Calculations on tetragonal Ca2FeP3Pt7 (space group I-4m2, no. 119) with r²SCAN yield a formation energy per atom of -0.88 eV per atom.
With r²SCAN, we obtain for tetragonal CuGaPt2 (space group I4/mmm, no. 139) a shear modulus μ of 67.7 GPa and an elastic modulus of 184 GPa.
With r²SCAN, we obtain for tetragonal CuHg2InSe4 (space group I-42m, no. 121) a formation energy per atom of -0.41 eV per atom.
With r2SCAN+rVV10, we obtain for tetragonal As2BaGeMg4 (space group P4/mmm, no. 123) a D_calc of 3.94 g/cc, an energy relative to competing phases of 30 meV atom⁻¹ and a cohesive energy E_c of 3.28 eV per atom.
Calculations on MnGeN2 (space group Pna21) with PBEsol yield a maximum on-site magnetic moment of 3.47 μ_B, a saturation magnetic polarisation J_s of 0.00 T and a lowest energy among non-FM spin configurations, referenced to FM of -405 meV per magnetic atom. Measurements on MnGeN2 (Pna21) find an ordered moment of 3.5 μB (for Mn, 298 K).
Calculations on TlTmSe2 (space group R-3m) with r2SCAN+rVV10 yield a formation energy per atom of -1.59 eV per atom.
Calculations on antifluorite Rb2O (space group Fm-3m) with r²SCAN yield a K_0 of 28 GPa.
With r²SCAN, we obtain for cubic PTlZn (space group P2_13, no. 198) a mean atomic volume of 23.2 Å³ per atom.
With PBE, we obtain for spinel iron chromium sulfide a formation energy per atom of -0.63 eV per atom. Measurements on it find a formation enthalpy of -566.8 kJ/mol, or -0.8392 eV/atom (daubreelite, 298.15 K).
With r2SCANh, we obtain for AcO(N3) (space group I4/mmm) a formation energy per atom of -1.33 eV per atom.
With r2SCAN+rVV10, we obtain for 2H-gadolinium diiodide a D_calc of 6.24 g/cc, an energy relative to competing phases of -78 meV atom⁻¹ and a cohesive energy E_c of 3.93 eV per atom.
With r²SCAN, we obtain for BeSiO3 (space group R-3) a D_calc of 3.54 g/cc, an energy relative to competing phases of 259 meV atom⁻¹ and a cohesive energy E_c of 6.15 eV per atom.
With DD-r2SCANH with spin-orbit coupling, we obtain for hexagonal barium fluoride a calculated bandgap energy of 10.64 eV. Measurements on BaF2 (Fm-3m) find a band gap of 10.5 eV.
Calculations on rhombohedral Al5Ni7Ti3 (space group R3m, no. 160) with PBE yield a D_calc of 5.74 g/cc, a cohesive energy E_c of 4.98 eV per atom and a N(E_F) of 0.62 per eV per atom.
With HSE06, we obtain for Rb2NaTaS4 (space group Fddd) a calculated bandgap energy of 3.80 eV.
With PBE, we obtain for monoclinic AlCoGd2O6 (space group P2_1/c, no. 14) a mean atomic volume of 10.7 Å³ per atom.